Calculated properties

* Ba2CrO2(CO3) (P-421m): r2SCAN+U+rVV10 volume per atom 14 Å^3/atom
* Mg2NF (I41/amd): PBE volume per atom 11 Å^3/atom [measured: volume 11.00 Å³/atom (diffraction)]
* Li2Cr3WO8 (Cc): r2SCAN+U volume per atom 10 Å^3/atom
* NbS2I2 (C2/m): HSEsol volume per atom 29 Å^3/atom